DFT results

Within HSE06, a Mo substitutional on Ta (Mo_Ta) (site 3 of 3) in Ta3VO10 (space group Amm2, #38) (substituted fraction x = 1/9) (remark: doubtful) is found to have a calculated width of the largest electronic gap close to E_F of 2.507 eV. Within PBE+D3(BJ), CdAs2 (space group I4122) is found to have a calculated width of the largest electronic gap close to E_F of 0.248 eV and a calculated highest occupied to lowest unoccupied eigenvalue gap of 0.248 eV. Measurements on CdAs2 (I4122) find a band gap of 1.0 eV (tetragonal). A neutral P vacancy (site 5 of 6) in In3Ga2AlP6 (space group P3m1) (36-atom cell) was studied in PBE0 (remark: doubtful), where its calculated width of the largest electronic gap close to E_F equals 0.779 eV and its total magnetization of the cell equals 1 μ_B. Within r2SCAN, a Sn substitutional on As (Sn_As) (site 1 of 4) in Al8As7Sb (space group C2, #5) (Sn doping level: 3.57%) is found to have a calculated width of the largest electronic gap close to E_F of 1.006 eV and a calculated highest occupied to lowest unoccupied eigenvalue gap of 0.262 eV. andalusite (Al2SiO5) was studied in HSE06@PBE, where its calculated width of the largest electronic gap close to E_F equals 6.861 eV and its calculated highest occupied to lowest unoccupied eigenvalue gap equals 6.861 eV. In experiments on it, the band gap is 9.2 eV (andalusite, 300 K, normal-incidence specular reflectance). Within HSE06@PBE, W substituting for Mo in MoF3 (space group R-3c) (1 in 8) is found to have a calculated width of the largest electronic gap close to E_F of 2.880 eV, a calculated highest occupied to lowest unoccupied eigenvalue gap of 2.880 eV, a total magnetization of the cell of 0.000 μ_B and a max. atomic spin moment m_s of 2.347 μ_B. A neutral Pb vacancy (V_Pb) (site 1 of 4) in Pb4SnSe4Te (space group Cm, #8) (simulation box of 30 atoms) was studied in r2SCAN, where its calculated width of the largest electronic gap close to E_F equals 0.595 eV and its calculated highest occupied to lowest unoccupied eigenvalue gap equals 0.040 eV. In experiments on undoped Pb4SnSe4Te (alloy, Fm-3m), the band gap is 0.14 eV (300 K, handbook value). A neutral Si interstitial in HfSiC2 (space group R3m) (28-atom cell) was studied in PW91, where its calculated width of the largest electronic gap close to E_F equals 1.048 eV and its calculated highest occupied to lowest unoccupied eigenvalue gap equals 0.000 eV. Within r2SCAN, Si3C2Ge (space group C2, #5) is found to have a calculated width of the largest electronic gap close to E_F of 0.627 eV and a calculated highest occupied to lowest unoccupied eigenvalue gap of 0.627 eV. Within PBEsol, an O substitutional on F (O_F) (next to 2 Hf and 1 Ti) in HfTiN2F2 (space group Pm, #6) (substituted fraction x = 1/8) is found to have a calculated width of the largest electronic gap close to E_F of 1.706 eV and a calculated highest occupied to lowest unoccupied eigenvalue gap of 0.000 eV. A Bi substitutional on Hf (Bi_Hf) (site 2 of 2) in Hf3ZrSe8 (space group P2/m, #10) (substituted fraction x = 1/6) was studied in PBE+D3(BJ), where its calculated width of the largest electronic gap close to E_F equals 0.474 eV and its calculated highest occupied to lowest unoccupied eigenvalue gap equals 0.000 eV. Within PBE, an As substitutional on N (As_N) (site 4 of 4) in In2GaAlN4 (space group Pm, #6) (substituted fraction x = 1/16) is found to have a calculated width of the largest electronic gap close to E_F of 0.621 eV and a calculated highest occupied to lowest unoccupied eigenvalue gap of 0.621 eV.